DFT results

Calculations on the (110) surface of NbW2Ge2Si4 (I4mm) (9.2 Å film) with PBEsol yield a density of states within about 0.2 eV of the Fermi level of 0.604 states/eV per atom.

With HSE12s, we obtain for a (110)-oriented CaMgAuAl surface (C2/m) (t_film = 8.1 Å) (remark: doubtful: it includes the strain energy of another functional's geometry) a surface energy of 1.06 J/m².

With AM05, we obtain for CsRbBi2O5 (P1) a volume of 23.7 Å³ per atom.

Calculations on Ba2PtSi (Amm2) with SG4 yield a density of states within about 0.2 eV of the Fermi level of 0.560 states/eV per atom.

With PET-OMat-S (machine-learned potential), we obtain for Bi2WO6 (bismuth tungsten oxide) (Aea2) a volume of 14.4 Å³ per atom. In experiments on Bi2WO6 (Pca21), the volume is 13.55 Å³/atom (diffraction).

Calculations on the (110) surface of IrRhZnSi (F-43m) (6.3 Å film) with LDA yield a work function of 4.97 eV.

Calculations on a Rb substitutional on K in potassium hexafluorobromate (R-3m) (1 in 8) with r2SCAN yield a substitution energy of -0.07 eV.

With HSE06, we obtain for a Zr atom occupying a Cr lattice site (Zr_Cr) in TiCr2 (Fd-3m) (1 out of 16) a density of states within about 0.4 eV of the Fermi level of 0.494 states/eV per atom.

With r2SCAN, we obtain for a Bi atom occupying a Ta lattice site (Bi_Ta) in a sheet of TaTe2 (tantalum(IV) telluride) (1 out of 12) a substitution energy of 1.48 eV.

Calculations on Cd2HgO3 (R-3m) with MACE-MPA-0 (machine-learned potential) yield a shear modulus (Hill average) of 17.85 GPa, a Young's modulus (Hill average) of 50.29 GPa, an elastic constant C11 of 113.2 GPa, an elastic constant C12 of 62.80 GPa, an elastic constant C13 of 75.22 GPa and an elastic constant C33 of 217.4 GPa.

Calculations on a neutral S-on-Te antisite (next to 3 W) in WVS3Te (P3m1) (36-atom cell, from the pure elements) with r²SCAN+D3(BJ) (remark: doubtful: it includes the strain energy of another functional's geometry) yield a defect formation energy of -1.63 eV.

Calculations on the (100) surface of Au4Ag3Sn2 (C2/m) (17.5 Å film) with LDA yield a density of states within about 0.2 eV of the Fermi level of 0.317 states/eV per atom.

Calculations on ilmenite-type magnesium metagermanate with rev-vdW-DF2 yield a calculated widest gap near the Fermi level of 3.848 eV and a calculated gap between filled and empty levels of 3.848 eV. In the lab, MgGeO3 (Pbca) shows an optical gap of 5.68 eV (polycrystal, 295 K, diffuse reflectance).

Calculations on a (100)-oriented BaSn2Ge2 surface (I4/mmm) (t_film = 4.9 Å) with HSE06 (remark: doubtful: it includes the strain energy of another functional's geometry) yield a surface energy of 0.38 J/m².

With rMS-RPBEl, we obtain for a (010)-oriented Ga3Al2NP4 surface (Cm) (t_film = 3.7 Å) an electron affinity of 3.31 eV.

Calculations on neutral antisite In on the Y sublattice (In_Y) (site 2 of 2) in YIn3 (C2/m) (36-atom supercell) with r2SCAN yield a density of states within about 0.4 eV of the Fermi level of 0.402 states/eV per atom.

With HSE06, we obtain for a Ti atom occupying a Cr lattice site (Ti_Cr) in Cr2B (dichromium boride) (I4/mcm) (1 out of 16) a substitution energy of -1.23 eV.

Calculations on a Te atom occupying a Mg lattice site (Te_Mg) in ilmenite-type magnesium titanium trioxide (1 out of 8) with HSE06 (remark: doubtful: it includes the strain energy of another functional's geometry) yield a substitution energy of 9.14 eV.

Calculations on a (100)-oriented Ir5Pt surface (Cmmm) (t_film = 7.7 Å) with vdW-DF-cx (remark: doubtful) yield a density of states within about 0.2 eV of the Fermi level of 1.401 states/eV per atom.

Calculations on a (100)-oriented PdNi4 surface (C2/m) (t_film = 7.2 Å) with PBEsol+DMFT yield a largest lasting moment of a d shell in the paramagnet of 0.790 μB, a largest instantaneous moment of a d shell of 1.044 μB and a mass enhancement of the quasiparticles of 3.311.

Calculations on a Sn atom occupying a Pd lattice site (Sn_Pd) in Pd2In3 (P-3m1) (doped with 16.7% tin) with r2SCAN yield a lattice constant a of 4.684 Å, a lattice constant c of 5.607 Å, a mean distance from the doped site to its 11 nearest neighbours of 3.048 Å and a change in volume per atom of 6.683 %.

With vdW-DF-cx, we obtain for a neutral Y vacancy (V_Y) in CaYZn4 (Immm) (24-atom supercell) a density of states within about 0.4 eV of the Fermi level of 0.638 states/eV per atom.

With PBEsol, we obtain for a (100)-oriented LaRhNiGa2 surface (P4/nmm) (t_film = 4.3 Å) a surface energy of 1.29 J/m².

With N12, we obtain for AgBiOSe (P4/nmm) (remark: doubtful: it includes the strain energy of another functional's geometry) an energy of formation of -0.65 eV per atom.

Calculations on neutral antisite Mg on the La sublattice (Mg_La) in CaMg2LaAg4 (R-3m) (relative to the pure elements, supercell of 32 atoms) with SevenNet-0 (machine-learned potential) yield a defect formation energy of 1.04 eV.

With PBEsol, we obtain for a sheet of CuF3 a largest spin moment on one atom of 1.097 μB.

With PBEsol, we obtain for the (010) surface of SrWGaO5 (C2/c) (9.1 Å film) an electron affinity of 3.61 eV.

With HSE06, we obtain for a neutral Ti vacancy (Vac_Ti) (site 3 of 3) in Ti3VWC5 (R3m) (40-atom supercell) (remark: doubtful: the average over energy may be far from the value at the Fermi level itself, and can even change the other way) a density of states within about 0.4 eV of the Fermi level of 0.200 states/eV per atom.

Calculations on a Bi atom occupying a Cu lattice site (Bi_Cu) in güggenite (MgCu2O3) (doped with 6.25% bismuth) with r2SCAN yield a density of states within about 0.4 eV of the Fermi level of 0.393 states/eV per atom.

With PBEsol, we obtain for TiCo2Si (Fm-3m) a volume of 11.5 Å³ per atom.

Calculations on La3AuGa3Ge2 (P-62m) with N12 (remark: doubtful: it includes the strain energy of another functional's geometry) yield an energy of formation of -0.76 eV per atom.

Calculations on TiW (Cmme) with r2SCAN yield an energy of formation of 0.04 eV per atom.